With SG4, we obtain for a (112̄0)-oriented La₂Ag₂SiSn surface (P3m1) (slab thickness = 9.3 Å) (remark: doubtful) an electronic DOS in a window of about ±0.2 eV centered on the Fermi energy of 0.422 states/eV per atom.
With PBEsol, we obtain for a thin (100)-oriented layer of IrO₂ (iridium dioxide) (around 9 angstroms thick, outermost oxygen swapped out for selenium) an electronic DOS in a window of about ±0.2 eV centered on the Fermi energy of 0.594 states/eV per atom.
Calculations on CaLaY₂In₈ (R3m) with MACE-MPA-0 (machine-learned potential) yield a formation energy of -0.37 eV/atom.
With BLYP, we obtain for a (101̄0)-oriented Sr₃AuIn₃Ge₂ surface (P6̄2m) (slab thickness = 19.6 Å) an electronic DOS in a window of about ±0.2 eV centered on the Fermi energy of 0.366 states/eV per atom.
Calculations on a (001)-oriented MoCo₂ surface (Cmcm) (slab thickness = 10.2 Å) with PBEsol yield an electronic DOS in a window of about ±0.2 eV centered on the Fermi energy of 1.209 states/eV per atom, a spin polarization ratio near the Fermi energy of -20.55 % and a largest atomic spin magnetic moment of 0.986 μ_B.
With MACE-MPA-0 (machine-learned potential), we obtain for Ta₂WSn (Ama2) a bulk modulus B of 236 GPa.
Calculations on the (100) facet of GeO₂ (germania) (Pnma) (slab thickness = 7.2 Å) with GW (G0W0 from r2SCAN) yield a calculated minimum direct energy gap of 5.654 eV. When bulk GeO2 (rutile, P42/mnm) is measured, the band gap is 4.68 eV (10 K, optical absorption).
Calculations on the (11-20) surface of YTlGeBr6 (P312) (3.6 Å film) with LDA (remark: doubtful: the cell's symmetry or starting geometry may have kept it from a lower structure) yield an electron affinity (EA) of 4.19 eV.
With r2SCAN, we obtain for Cd₂Sn₂AsP₃ (Fmm2) a formation energy of -0.15 eV/atom.
Calculations on Br substituting for B in WB (C2/c) (1 in 14) with N12 yield an electronic DOS in a window of about ±0.4 eV centered on the Fermi energy of 0.395 states/eV per atom.
With optB86b-vdW, we obtain for a (100)-oriented ordered InSe₀.₅S₀.₅ surface (Pmn2₁) (slab thickness = 10.1 Å) (remark: doubtful: it includes the strain energy of another functional's geometry) a surface energy per unit area of 0.65 J m-2.
Calculations on the (100) surface of γ-TeO2 (P212121) (10.7 Å film) with LDA yield an ionization potential of 6.92 eV.
With r2SCAN, we obtain for ordered Zr₃Se₀.₅S₁.₅ (Amm2) a calculated band gap of 0.00 eV.
Calculations on hafnium at the niobium position (14-fold site) in Nb₃GaC (Cmcm) (1 of 18 replaced) with PBEsol yield a ΔE_sub of -0.25 eV.
With HSE06, we obtain for a neutral oxygen vacancy defect (site 1 of 3) in a sheet of PdN₂O₆ (periodic cell with 36 atoms) a thickness between the outermost atoms of 4.421 Å, an average nearest-neighbor outward relaxation at the defect site of 0.024 Å and a largest displacement of a host atom of 0.133 Å.
With PBEsol, we obtain for PrNiO₂ (P4/mmm) an electronic DOS in a window of about ±0.4 eV centered on the Fermi energy of 1.663 states/eV per atom, a spin polarization ratio near the Fermi energy of 83.18 % and a largest atomic spin magnetic moment of 1.882 μ_B.